Calculated properties

Al2GeS (No. 122) (-1% isotropic strain within the (110) plane) was studied in r2SCAN, where its elastic strain energy equals 2.070 meV atom⁻¹ and its average in-plane stress (tensile positive) equals -1.528 GPa.
Experimentally, Ga2O3 (beta (monoclinic), C2/m) at ambient pressure has a highest zone-centre phonon of 766.2 cm⁻¹ (single crystal, Raman spectroscopy). Within PBEsol, Ga2O3 (No. 206) (P = 3 GPa) (remark: without LO-TO splitting) is found to have a highest optical phonon frequency at Γ of 709 cm^-1.
CaAuBi (No. 186) was studied in PBEsol, where its lowest optical phonon frequency at Γ (imaginary shown as negative) equals 47.86 cm^-1.
Within optB88-vdW, ZrTi3S7Se (No. 156) is found to have a formation energy of -1.60 eV atom⁻¹.